DFT results

Task: estimate the HISS result for Rb(H$_2$SeO$_3$)(HSeO$_3$) [P2$_1$2$_1$2$_1$] (structure from r2SCAN relaxation).
Answer: calculated band gap 6.29 eV
Measurements on it find an optical gap of 4.84 eV (single crystal, 293 K, optical absorption edge).

Q: What does LAK give for tetragonal Na3PS4 [P-421c] (remark: without LO-TO splitting)?
A: The ω$_{max}$(Γ) is 568 cm^-1.
In the lab, Na3PS4 (P-421c) shows a highest zone-centre phonon of 570 cm⁻¹ (powder, 100 K, Raman).

Q: What does QSGW give for rock salt PbTe [Fm$\bar{3}$m] (r2SCAN+rVV10 optimized structure)?
A: The calculated band gap is 1.31 eV.
Experiment gives it a band gap of 0.3 eV (298 K).

Task: estimate the r2SCAN+D4 result for kieserite-type FeSO$_4$·H$_2$O.
Answer: bulk modulus K 55 GPa
When it is measured, the bulk modulus is 45.2 GPa (high-pressure XRD).

Q: What does B3LYP give for YCo$_3$B$_2$ [P6/mmm]?
A: The atomic volume is 11.2 Å3/atom.
As measured, it has a volume of 11.01 Å³/atom (diffraction).

Q: What does r2SCAN give for NaCl-type ThS?
A: The cohesive energy E$_{coh}$ is 6.46 eV per atom.
Experiment gives it a cohesive energy of 6.55 eV per atom (heat of atomization).

Task: estimate the rVV10 result for tetragonal BaWO$_4$.
Answer: E$_f$ -2.86 eV per atom
As measured, it has a formation enthalpy of -1703 kJ/mol (298 K).

Q: What does vdW-DF2 give for Ba$_4$Ru$_3$O$_{10}$ [Cmce]?
A: The Ru spin magnetic moment m$_s$ is 0.94 μ_B.
In experiments on it, the ordered moment is 1 μB (for Ru, roughly, the largest, on the Ru at the trimers' ends).